Computed values

## Pt2NiAg2Cu7 [Pmmm, orthorhombic]
DFT-r2SCAN results
remark: doubtful
density of states within about 0.4 eV of the Fermi level: 0.433 states/eV per atom

## ZrTi5N6 [C2/m, monoclinic], -3% biaxial strain in the (001) plane, other dimensions held
DFT-PBE results
density of states within about 0.4 eV of the Fermi level: 0.387 states/eV per atom
energy relative to the unstrained cell: 41.37 meV/atom
mean in-plane stress, positive in tension: -23.93 GPa

## AgAu2Sn [Pmm2, orthorhombic], +2.4% uniaxial strain along [010]
PET-OMat-S (machine-learned potential) results
energy relative to the unstrained cell: 1.732 meV/atom
uniaxial stress, positive in tension: 0.719 GPa

## CoCl2, two-dimensional structure, +0.75% uniaxial strain along a shortest lattice vector
DFT-PBE results
largest spin moment on one atom: 2.507 μB

## ScN [P63/mmc, hexagonal], started as P-3m1
MACE-MPA-0 (machine-learned potential) results
elastic Debye temperature: 658.0 K
measured: ScN (Fm-3m): Debye temperature = 721 K

## ScCu2InO4 [P2/m, monoclinic], -1.5% uniaxial strain along [100]
DFT-PBEsol results
remark: doubtful
hole mass (harmonic mean over directions): 3.007 m_e

## CdS [P63mc, hexagonal], +1% biaxial strain in the (10-10) plane, other dimensions held
DFT-PBE results
mean electron effective mass: 0.12 electron masses
measured: unstrained CdS (phase not stated): electron mass = 0.2 m_e (isotropic)

## ZnHfP2 [R3m]
PET-MAD-S 1.6 (machine-learned potential) results
remark: without LO-TO splitting
highest zone-center phonon frequency: 365 cm⁻¹

## Fe5CoPtNi [P4/mmm, tetragonal], +0.8% uniaxial strain along [010]
DFT-PBE results
density of states within about 0.2 eV of the Fermi level: 0.968 states/eV per atom
spin polarisation near the Fermi level: -48.38 %
largest spin moment on one atom: 2.628 μB

## AuSbBr4 [P2/m, monoclinic], at 1 GPa
DFT-HSE06 results
calculated smallest direct gap: 1.550 eV

## MoN [P63/mmc, hexagonal], -1.6% biaxial strain in the (0001) plane
optB88-vdW results
density of states within about 0.2 eV of the Fermi level: 0.372 states/eV per atom

## PtMn [P4/mmm, tetragonal], at 10 GPa, started as P4/mmm
LAK results
calculated band gap: 0.00 eV
measured: PtMn (P4/mmm) at ambient pressure: band gap = 0 eV (metallic, no gap)